Computed values

Ag2Zn2Mo3O12 (P1), gap: HSE06, wavelength: 589, thickness: 500 by r2SCAN+U with independent particles and HSE06's gap -> spread of the onset of absorption between polarisations 0.24 eV, absorption coefficient at 589 nm 0.00 per μm, limiting solar efficiency of a film 500 nm thick 0.4 %, electronic permittivity by independent particles 4.31, Abbe number 21.7
zircon-type scandium vanadate (I4₁/amd, #141), Ru_V by the study of a defect (r2SCAN, along one configuration coordinate) -> width of the defect's emission band at half its height, at 300 K 0.64 eV, defect's Huang-Rhys factor 13.7
Li₁₄ZnNb₁₄O₄₂ (R3, #146), NSP calculation by r2SCAN -> density 4.53 g/cm³, cohesive energy 5.99 eV/atom
La₈Sc₇VO₂₄ (P1̄, #2) by HSE06 -> density 5.90 g/cm³, energy above competing phases 3 meV/atom
BiSc(BO₃)₂ (R3̄, #148) by G₀W₀@r2SCAN (with r2SCAN's spin-orbit coupling added) -> calculated least direct gap by G0W0 with spin-orbit coupling 5.49 eV, calculated excess of the least direct gap over the band gap by G0W0 with spin-orbit coupling 0.27 eV
TmPt2Cu (P4/mmm) by r2SCAN -> energy of formation -1.0 eV per atom
Li₄Ge₂Si₃O₁₂ (R3̄c, #167) by evGW0 from r2SCAN -> least direct gap by evGW0 7.92 eV
LuMgCuAs₂(101̄2) (P3m1, #156) by r2SCAN -> surface energy 0.7 J/m²
Sr₃Ga₄O₉ (P1̄, #2), neutral V_O, oxygen-rich environment by r2SCAN -> defect formation energy 4.3 eV
cubic antiperovskite Ca₃SbN by r2SCAN -> elongation of the equilibrium shape 1, flatness of the equilibrium shape 1, mean surface energy of the equilibrium shape 1.04 J/m², formation energy of a 5 nm particle -1.117 eV per atom, sphericity of the equilibrium shape 0.98
TaS (P63/mmc) by r2SCAN+rVV10 -> shear modulus 105 GPa, Young's modulus 272 GPa
Nb4CoSi (P4/mcc), (001) surface, no spin by PBEsol -> surface energy 2.8 J/m²
SrCa2BN3 (P4/mmm) by r2SCAN -> density 3.31 g/cm³, energy above competing phases 44 meV/atom, cohesive energy 4.96 eV/atom
Ca₂Cu₂Ge₃ (Cmcm, #63) by r2SCAN -> bulk modulus 74 GPa
Ca₂CuGa (P2₁/m, #11) by PBEsol -> bulk modulus 40 GPa
ZnSc2Se4 (Fd-3m) by HSE06 -> calculated band gap 1.0 eV [expt.: band gap 1.35 eV (powder, diffuse reflectance)]
TaW3 (Fm-3m), (110) surface, slab: large by r2SCAN -> adsorption energy of F by r2SCAN -1.552 eV
Li₃SrMnN₃ (R3̄, #148) by r2SCAN -> energy of formation -0.8 eV per atom
ottemannite Sn2S3 (Pnma), (001) surface by r2SCAN+rVV10 -> ionization potential 5.5 eV [expt.: Sn2S3 (Pnma): ionisation energy 4.66 eV (single crystal, 300 K, XPS)]
Cd₂TeSe (I4̄2d, #122) by r2SCAN -> volume 32 Å³ per atom
Er₂GaAl₃ (R3̄m, #166) by r2SCAN -> shear modulus 69 GPa, Young's modulus 164 GPa
In₂O(PO₄) (P1̄, #2) by QSGW -> calculated band gap 4.7 eV
MgZn₃Se₄ (I4̄2m, #121), Sb_Se by r2SCAN, against HSE06's band edges -> defect's donor level, below the conduction-band bottom 2.18 eV, defect's acceptor level, above the valence-band top 1.31 eV, defect's deepest level, from the nearer band edge 1.31 eV
CaHg₈Zn₇O₁₆ (C2/m, #12) by r2SCANh -> density 8.88 g/cm³, energy above competing phases 68 meV/atom